{"formula": "CaSn₄Se₆", "case": "(100)-oriented film, thickness t ≈ 9 Å (ordered-cell indices)", "xc": "rev-vdW-DF2", "density of states N(E) averaged over approximately E_F ± 0.2 eV [states/eV per atom]": 0.423}
{"formula": "NbWV₂S₈", "sg": "Pmm2", "xc": "vdW-DF-cx", "density of states N(E) averaged over approximately E_F ± 0.4 eV [states/eV per atom]": 0.530, "spin polarization near E_F [%]": -7.12, "maximum local spin moment [μB]": 1.019}
{"formula": "ZrMo₂Se₆", "sg": "P3̄1c", "xc": "SG4", "density of states N(E) averaged over approximately E_F ± 0.4 eV [states/eV per atom]": 0.527}
{"formula": "La4Ag3Sn", "sg": "I4/mmm", "case": "(100) surface, 8.1 Å film", "xc": "r²SCAN", "γ_surf [J/m2]": 0.8}
{"formula": "Cr3Si-type trimolybdenum silicide", "xc": "r²SCAN", "density of states N(E) averaged over approximately E_F ± 0.4 eV [states/eV per atom]": 0.468}
{"formula": "NaFeO2", "sg": "Pc", "case": "Co substituting for Fe, 1 in 8", "xc": "DD-RSH-CAM", "computed width of the largest electronic gap close to E_F [eV]": 5.321, "computed highest occupied to lowest unoccupied eigenvalue gap [eV]": 5.321, "total spin magnetic moment of the cell [μB]": 1, "maximum local spin moment [μB]": 4.178}
{"formula": "Ti₃VSi₂Ge₂", "sg": "Pmmm", "case": "neutral vacant titanium site (site 3 of 3), cell size N_atoms = 32", "xc": "vdW-DF2", "density of states N(E) averaged over approximately E_F ± 0.4 eV [states/eV per atom]": 0.692}
{"formula": "MgCd2CuO4", "sg": "Cmmm", "xc": "SCAN0", "maximum local spin moment [μB]": 0.752}
{"formula": "Li₄Sr₃Ge₂N₆", "sg": "C2/m", "case": "phosphorus at the nitrogen position (5-fold site), 1 in every 18 substituted", "xc": "SCAN0", "computed width of the largest electronic gap close to E_F [eV]": 4.119, "computed highest occupied to lowest unoccupied eigenvalue gap [eV]": 4.119}
{"formula": "Sc₂Sn₃Bi", "sg": "I4₁/amd", "case": "neutral interstitial scandium, 24-atom supercell, referenced to the pure elements", "xc": "r²SCAN", "formation energy [eV]": 1.9}
{"formula": "C15 TaCo₂", "case": "rhodium at the cobalt position, 1 in every 16 substituted", "xc": "r²SCAN", "substitution energy E_sub [eV]": -0.2}
{"formula": "Sr₂Pt₃Zn₄In", "sg": "C222", "case": "nickel at the zinc position (site 1 of 3), 1 in every 12 substituted", "xc": "PET-OMat-S (machine-learned potential)", "substitution energy E_sub [eV]": 1.0}
{"formula": "Ba₂Hg", "sg": "I4/mmm", "case": "gold at the mercury position, 1 in every 9 substituted", "xc": "r²SCAN", "substitution energy E_sub [eV]": -0.3}
{"formula": "MgPt₅Ga", "sg": "P4/mmm", "case": "neutral vacant platinum site (12-fold site), cell size N_atoms = 28", "xc": "GGA-PBEsol", "density of states N(E) averaged over approximately E_F ± 0.4 eV [states/eV per atom]": 0.694}
{"formula": "lanthanum yttrium oxide", "sg": "Pmn2₁", "xc": "GGA-PBEsol", "mean atomic volume [Å³ per atom]": 14}
{"formula": "Zr2C", "sg": "R-3m", "xc": "r²SCAN", "mean atomic volume [Å³ per atom]": 17}
{"formula": "Zr6AuSn2", "sg": "P31m", "case": "neutral Sn interstitial, 27-atom cell", "xc": "HSE12s", "density of states N(E) averaged over approximately E_F ± 0.4 eV [states/eV per atom]": 0.571}
{"formula": "B1 magnesia", "experiment": "volume = 9.33 Å³/atom (diffraction)", "xc": "HSE", "mean atomic volume [Å³ per atom]": 9}
{"formula": "wurtzite cadmium(II) oxide(112̄0) slab", "case": "slab thickness = 9.1 Å", "xc": "HSEsol", "VBM depth below vacuum [eV]": 6.9}
{"formula": "SrPd₄Ag", "sg": "F4̄3m", "case": "neutral vacant palladium site, 24-atom supercell, referenced to the pure elements", "xc": "GGA-PBEsol", "formation energy [eV]": 1.5}
{"formula": "Ba₂Pd₄AuSb₃", "sg": "P4̄m2", "case": "neutral vacant antimony site (5-fold site), 30-atom supercell, referenced to the pure elements", "xc": "vdW-DF2", "remark": "doubtful: it includes the strain energy of another functional's geometry", "formation energy [eV]": 1.3}
{"formula": "scandium(III) telluride", "sg": "P1̄", "case": "hafnium at the scandium position (site 2 of 5), 1 in every 16 substituted", "xc": "mBEEF", "computed width of the largest electronic gap close to E_F [eV]": 0.552, "computed highest occupied to lowest unoccupied eigenvalue gap [eV]": 0.000}
{"formula": "B2 MnRh", "case": "neutral vacant rhodium site, supercell of 32 atoms, under manganese-rich conditions", "xc": "BEEF-vdW", "remark": "doubtful: it includes the strain energy of another functional's geometry", "formation energy [eV]": 1.4}
{"formula": "Fe₅CoAu₂N₂", "sg": "I4/mmm", "xc": "GGA-PBEsol", "E_f [eV/atom]": -0.1}
{"formula": "Ta₃V₂N₅", "sg": "P6̄m2", "case": "carbon at the nitrogen position (site 1 of 3), 1 in every 20 substituted", "xc": "WC", "remark": "doubtful: it includes the strain energy of another functional's geometry", "substitution energy E_sub [eV]": 2.3}
{"formula": "BaCu₂P₄", "sg": "I4/mmm", "xc": "r²SCAN", "density of states N(E) averaged over approximately E_F ± 0.4 eV [states/eV per atom]": 0.341}
{"formula": "HfNbSn", "sg": "I4/mmm", "xc": "rev-vdW-DF2", "density of states N(E) averaged over approximately E_F ± 0.2 eV [states/eV per atom]": 0.525}
{"formula": "CaPdSeO6", "sg": "P312", "case": "(11-20) surface, 5.0 Å film", "xc": "HISS", "VBM depth below vacuum [eV]": 8.6}
{"formula": "Nb₃Al₂(100) slab", "sg": "P4/mbm", "case": "slab thickness = 13.9 Å", "xc": "r²SCAN", "density of states N(E) averaged over approximately E_F ± 0.2 eV [states/eV per atom]": 0.628}
{"formula": "Cr₂Te₂BrI", "sg": "Pmm2", "case": "atomically thin sheet, 2 layers thick", "xc": "r2SCAN+D3(BJ)", "computed band gap [eV]": 0.0}
{"formula": "ZnIn3AsTe4", "sg": "P1", "case": "Ga substituting for Zn, 1 in 4", "xc": "PET-OMAD-S (machine-learned potential)", "substitution energy E_sub [eV]": 0.2}
{"formula": "ScInSe₂(112̄0) slab", "sg": "R3̄m", "case": "slab thickness = 5.8 Å", "xc": "TASK", "CBM depth below vacuum [eV]": 3.2}